Computed values

HSE predicts that Pb₃ZrTi₂O₉ (lead zirconium titanium oxide) (space group Pmm2, orthorhombic) has a calculated least direct gap of 3.62 eV.
HSE predicts that Li₂ZrN₂ (lithium zirconium nitride) (space group P3̄m1, trigonal) has a calculated least direct gap of 3.54 eV.
HSE gives HgAg₂GeSeS₃ (space group Cm, monoclinic) a calculated least direct gap of 1.04 eV.
HSE predicts that Ba₅Cr₅O₁₄ (barium chromium oxide) (space group P3̄m1, trigonal) has a calculated least direct gap of 0.57 eV.
HSE predicts that ZnTaO₃ (zinc tantalum oxide) (space group P3̄1m, trigonal) has a calculated least direct gap of 2.91 eV.
HSE gives LuP₃O₉ (space group Cc, monoclinic) a calculated least direct gap of 7.72 eV.
r²SCANh predicts that Zn₂Ti₃O₈ (zinc titanium oxide) (space group P6₃mc, hexagonal) has a calculated least direct gap of 3.77 eV, a density of 4.75 g/cm³ and an energy above competing phases of 43 meV/atom. In experiments on ZnTi1.5O4 (alloy, spinel, Fd-3m), the density is 4.52 g/cm³ (X-ray density).
HSE gives CaAg₂Te₂ (calcium silver telluride) (space group P3̄m1, trigonal) a calculated least direct gap of 1.79 eV.
HSE predicts that CuAsO₃ (space group R3̄, rhombohedral) has a calculated least direct gap of 0.89 eV.
HSE gives KAuSe (space group Cmcm) a calculated least direct gap of 3.15 eV.
r²SCANh predicts that byströmite (MgSb₂O₆) has a calculated least direct gap of 3.16 eV, a calculated band gap with spin-orbit coupling of 3.17 eV, a density of 6.05 g/cm³ and an energy above competing phases of -142 meV/atom. Experiment gives it an optical gap of 4.3 eV (powder, optical) and a density of 5.7 g/cm³ (bystromite, natural mineral).
HSE gives AgInSnSe₄ (silver indium tin selenide) (space group I4̄, tetragonal) a calculated least direct gap of 1.56 eV.
HSE predicts that BeAg₂SiSe₄ (space group I4̄, tetragonal) has a calculated least direct gap of 2.48 eV.
HSE gives scheelite-type YVO4 (space group I41/a) a calculated least direct gap of 4.40 eV. In the lab, YVO4 (I41/amd) shows a band gap of 3.7 eV (host lattice of activated phosphor).
r²SCAN gives CdCu₂GeSeS₃ (space group Cm, monoclinic) a calculated least direct gap of 0.61 eV.
r²SCAN predicts that pyrite-type RuS2 (space group Pa-3) has a calculated least direct gap of 1.15 eV. In experiments on it, the smallest direct gap is 1.85 eV.
HSE gives Cu2ZnSiTeSe3 (space group P1) a calculated least direct gap of 1.81 eV, a calculated band gap with spin-orbit coupling of 1.70 eV, a density of 5.32 g/cm³ and an energy above competing phases of 10 meV/atom.
HSE predicts that KZnSO₄F (space group C2/c, monoclinic) has a calculated least direct gap of 6.28 eV.
HSE gives Sc2(SO4)2(SeO4) (space group Pc) a calculated least direct gap of 6.21 eV.
HSE gives TiSnO4 (space group Cmm2) a calculated least direct gap of 3.57 eV and a calculated band gap with spin-orbit coupling of 3.57 eV.
HSE gives zinc-blende Ge₀.₅Si₀.₅ (space group F4̄3m, cubic) a calculated least direct gap of 2.55 eV.
HSE predicts that SnS₂O₆F₂ (space group P2₁/c, monoclinic) has a calculated least direct gap of 5.80 eV.
HSE gives Ba3VO6 (space group Cmc21) a calculated least direct gap of 1.15 eV.
HSE predicts that CrMn₂I₄Br₂ (space group C2/m, monoclinic) has a calculated least direct gap of 2.45 eV.